DFT results

Compound, Symmetry, Case, Theory, Remark, Result, measured
Fe₈Co₃Rh₅, "Pm3̄m, cubic", -, r2SCAN, -, maximum magnetic moment on an individual atom 3.32 μB; magnetisation μ0M 2.09 T; magnitude of the spin polarization at the Fermi level 64 %; E(lowest non-FM order) − E(FM) 124 meV per magnetic atom, -
rutile PtO₂, -, -, HSE06+D3, -, calculated band gap 0.7 eV, "PtO2 (P-3m1): band gap = 1.8 eV (nanostructure, quoted from Jin et al.)"
ordered BeTe₀.₂₅Se₀.₇₅, "Pmn2₁, orthorhombic", -, HSEsol, -, total magnetic moment per atom 0.0 μ_B/atom, -
Na₃Nb(O₂)₄, "I4̄2m, tetragonal", -, r2SCAN, -, average volume per atom 12 A^3/atom, -
Ta₃Mo₂C₂N₃, "Amm2, orthorhombic", -, r²SCAN+rVV10, -, theoretical density 12.59 g cm⁻³; formation energy ΔEcp relative to the most competing phases 38 meV/atom; E_coh 7.58 eV per atom; electronic density of states at the Fermi level N(EF) 0.06 per eV per atom, -
RuOsAs4, P2/m, -, HSE06, -, calculated band gap 1.1 eV, -
Li₃NiCo₄O₈, "R3̄m, rhombohedral", -, r2SCAN, -, average volume per atom 8 A^3/atom, -
BaMg₂MoO₆, "P1̄, triclinic", -, r2SCAN, -, enthalpy of formation -2.7 eV per atom, -
Fe2CoIr, Imm2, -, r²SCAN+rVV10, -, theoretical density 12.13 g cm⁻³; formation energy ΔEcp relative to the most competing phases 57 meV/atom; E_coh 5.76 eV per atom; electronic density of states at the Fermi level N(EF) 0.53 per eV per atom, -
AgClF, "Cmmm, orthorhombic", -, r²SCANh, -, calculated band gap 0.2 eV, -
rock-salt CsF, -, -, PBE, -, average volume per atom 29 A^3/atom, volume = 27.11 Å³/atom (diffraction)
Rb₂Ta₂O₃F₆, "P3̄m1, trigonal", -, HSE06, -, calculated band gap 5.5 eV, -
Si₄B₂O₁₁, "C2, monoclinic", -, r²SCAN+rVV10, -, theoretical density 2.29 g cm⁻³; E_coh 6.56 eV per atom, -
GdHgCd, "P6₃/mmc, hexagonal", -, PBE, -, average volume per atom 25 A^3/atom, -
Ba2NiFeO6, R-3m, -, r2SCAN, -, average volume per atom 13 A^3/atom, -
Fe2NiAl, F-43m, -, PBE, -, total magnetic moment per atom 1.2 μ_B/atom, "saturation moment per atom = 1.115 μB (inverse Heusler, Hg2CuTi type, SQUID magnetometry)"
BiFe(BO₃)₂, "R3̄, rhombohedral", -, r²SCAN+U, -, total magnetic moment per atom 0.0 μ_B/atom, -
CrFeBe4, F-43m, -, r2SCAN, -, enthalpy of formation -0.1 eV per atom, -
SrAl₄Te₇, "Pmn2₁, orthorhombic", -, r2SCAN, -, r2SCAN high-frequency relative permittivity 6.50, -
Sr2VWO6, P21/c, -, r²SCAN+U, -, calculated band gap 0.9 eV, -
spinel MnCr₂O₄, -, -, r2SCAN, -, maximum magnetic moment on an individual atom 3.93 μB; magnetisation μ0M 0.16 T; E(lowest non-FM order) − E(FM) -45.3 meV per magnetic atom, "saturation moment per atom = 0.171 μB (spinel, net moment below Curie temperature, conical spiral structure)"
CuHg₂AsSe₄, "Cmc2₁, orthorhombic", -, r²SCAN+rVV10, -, enthalpy of formation -0.2 eV per atom, -
KMgPO4·H2O, Pmn21, -, r2SCAN, -, r2SCAN high-frequency relative permittivity 2.43, -
Na₂MnFeH₆, "Fm3̄m, cubic", -, PBE, -, maximum magnetic moment on an individual atom 3.32 μB; magnetisation μ0M 0.67 T; E(lowest non-FM order) − E(FM) 15 meV per magnetic atom, -
In₄Hf₃O₁₂, "P1̄, triclinic", -, r2SCAN, -, theoretical density 8.44 g cm⁻³; formation energy ΔEcp relative to the most competing phases 56 meV/atom; E_coh 6.02 eV per atom, -
MnB2O4, Ama2, "double counting: following, kelvin: 600", PBEsol+DMFT at 600 K, -, "percentage of magnetic-ion-derived states at the poorer edge of the DMFT gap Eg, reported as 0 if Eg is zero or set by a wide band 0.0 %; mean persistent Mn moment (DMFT) 4.9 μB", -
Na2CoGeO4, Pc, -, r²SCAN+U, -, enthalpy of formation -1.8 eV per atom, -
Sr₂BN₂(N₃), "P4/mmm, tetragonal", -, r2SCAN, -, total magnetic moment per atom 0.0 μ_B/atom, -
NaRuIF5, P-1, -, r²SCAN+rVV10, -, calculated lowest direct bandgap 0.93 eV, -
GdBi₃O₆, "P2/c, monoclinic", -, r2SCAN, -, maximum magnetic moment on an individual atom 6.88 μB; magnetisation μ0M 0.00 T; E(lowest non-FM order) − E(FM) -1 meV per magnetic atom, -
Lu₂AgCuSe₄, "P2/m, monoclinic", -, r2SCAN, -, total magnetic moment per atom 0.0 μ_B/atom, -
Mg₃Ni₂F₁₂, "R3, rhombohedral", -, r²SCAN+U, the magnetic order is undecided, maximum magnetic moment on an individual atom 1.73 μB; magnetisation μ0M 0.13 T; E(lowest non-FM order) − E(FM) 0.0 meV per magnetic atom, -